{"compound": "hexagonal MoSeTe", "space_group": "P6̄m2", "method": "HSE06@PBE", "calculated electronic band gap [eV]": 1.02}
{"compound": "monoclinic NaLiAg₂In₄S₈", "space_group": "C2", "method": "PBEsol+D3(BJ)", "calculated electronic band gap [eV]": 1.09}
{"compound": "WC-type MoN", "space_group": "P-6m2", "system": "+3% biaxial strain in the (0001) plane, other dimensions held", "experiment": "unstrained MoN (hexagonal, ordered, P63mc): band gap 0 eV (a metal, no gap)", "method": "GGA-PBEsol", "calculated electronic band gap [eV]": 0.00}
{"compound": "rhombohedral HfSi₄C₅", "space_group": "R3m", "method": "GFN1-xTB (tight binding)", "calculated electronic band gap [eV]": 1.24}
{"compound": "orthorhombic VTa₂NbC₄", "space_group": "Pmm2", "system": "uniaxially strained by -2.25% along [100]", "method": "DFT-LDA", "calculated electronic band gap [eV]": 0.00}
{"compound": "CuAlCl2Br2", "space_group": "Cm", "system": "+2% uniaxial strain along [010]", "experiment": "unstrained CuAlCl2Br2 (alloy, P-42c): optical gap 4.39 eV (diffuse reflectance onset)", "method": "HSE", "calculated electronic band gap [eV]": 3.12}
{"compound": "trigonal Al₅InSb₆", "space_group": "P31m", "method": "DFT-LDA", "calculated electronic band gap [eV]": 0.84}
{"compound": "tetragonal Ba₂TiSnO₆", "space_group": "P4/mmm", "method": "PW91", "calculated electronic band gap [eV]": 2.50}
{"compound": "cubic AuCuPtSn", "space_group": "F4̄3m", "method": "GGA-PBEsol", "calculated electronic band gap [eV]": 0.00}
{"compound": "monoclinic NbVNi₆", "space_group": "C2/m", "system": "+2% axial strain along [001] at fixed cross-section", "method": "vdW-DF-C09", "calculated electronic band gap [eV]": 0.00}
{"compound": "NaAlS2", "space_group": "I41/amd", "method": "GW (G0W0@PBE)", "calculated electronic band gap [eV]": 3.35}
{"compound": "corundum-type titanium sesquioxide", "system": "under biaxial strain of +3% in the (0001) plane", "experiment": "unstrained Ti2O3 (corundum, R-3c): band gap 0.1 eV (approximate, low-temperature insulating phase)", "method": "GGA-PBEsol", "calculated electronic band gap [eV]": 0.00}